First-principles data

[DFT (PBEsol)] Mn13Fe3 (Amm2) (remark: doubtful): volume = 10.5 Å³/atom
[r2SCAN meta-GGA] Ni6CrSb (P4/mmm, No. 123), +1.6% strain applied along the [110] axis: magnetic moment = 0.36 μB/atom
[DFT (PBEsol)] Nb3ScC2P2 (P3m1, No. 156), -0.5% strain applied along the [1-100] axis: density of states within about 0.2 eV of the Fermi level = 0.231 states/eV per atom, energy relative to the unstrained cell = 0.298 meV/atom, uniaxial stress, positive in tension = -1.446 GPa
[DFT (PBEsol)] D019 SnTi3 (P63/mmc, No. 194), +2% (0001) biaxial strain: volume = 17.8 Å³/atom
[MS0] In2Co (Fddd, No. 70) (remark: doubtful: the average over energy may be far from the value at the Fermi level itself, and can even change the other way): density of states within about 0.4 eV of the Fermi level = 0.782 states/eV per atom
[HSE06 hybrid DFT] Au2Cr (I4/mmm, No. 139), +2.4% strain applied along the [001] axis: theoretical band gap = 0.00 eV
[EAM (force field)] Mo2W3Ta3 (Immm, No. 71), -1.2% strain applied along the [001] axis: energy relative to the unstrained cell = 2.168 meV/atom, uniaxial stress, positive in tension = -3.491 GPa
[v2-sregTM] NbTi2Sb (Ama2, No. 40): density of states within about 0.2 eV of the Fermi level = 1.395 states/eV per atom
[DFT (PBEsol)] CdBeSe2 (I-42d, No. 122): formation energy = -0.66 eV/atom
[r2SCAN+D3(BJ)] BiScSb2S3Te3 (Pm, No. 6): volume = 28.7 Å³/atom
[DFT (PBEsol)] Al2ScLaO6 (Imm2, No. 44), +0.8% (001) biaxial strain: theoretical smallest direct gap = 3.729 eV
[r2SCAN meta-GGA] Zr2ScRu3 (Immm): formation energy = -0.47 eV/atom
[HISS] Ru7Ni2 (Immm, No. 71): density of states within about 0.2 eV of the Fermi level = 0.789 states/eV per atom
[MACE-MPA-0 (machine-learned potential)] Pt4Cu3AgSb8 (P-3m1): volume = 21.5 Å³/atom
[HSEsol] ZnCr (P4/nmm, No. 129), moments alternating up-down-up-down: largest spin moment on one atom = 1.308 μB
[r2SCAN+rVV10] C15 Ni2Sc: volume = 13.3 Å³/atom [experiment: volume 13.72 Å³/atom (diffraction)]
[DFT-LDA] Sn6Cu3Ag2Fe (P3m1, No. 156): magnetic moment = 0.15 μB/atom
[r2SCAN+SOC] MoP2 (C2/m, No. 12), -2.4% strain applied along the [001] axis: volume = 14.5 Å³/atom
[r2SCAN meta-GGA] Nb2CaLi2O7 (I4/mmm, No. 139): volume = 11.6 Å³/atom
[r2SCAN meta-GGA] Ti5Te4 (I4/m, No. 87), under biaxial strain of +1.6% in the (100) plane, other dimensions fixed: density of states within about 0.2 eV of the Fermi level = 0.771 states/eV per atom, energy relative to the unstrained cell = 4.083 meV/atom, mean in-plane stress, positive in tension = 2.112 GPa
[PBEsol+SOC] Cr5MgO8 (F-43m, No. 216): largest spin moment on one atom = 3.471 μB, largest orbital moment on one atom, in size = 0.041 μB
[PET-OMat-S (machine-learned potential)] AlLiNb4C2 (P-6m2, No. 187) (remark: without LO-TO splitting): highest zone-center phonon = 637 cm-1
[DFT (PBEsol)] scheelite WSrO4, [001], [100] shear strain component = +4.5%: energy relative to the unstrained cell = 2.848 meV/atom, shear stress = 1.367 GPa
[r2SCAN meta-GGA] Cd2SnSTe2 (C2/m, No. 12): density of states within about 0.4 eV of the Fermi level = 0.129 states/eV per atom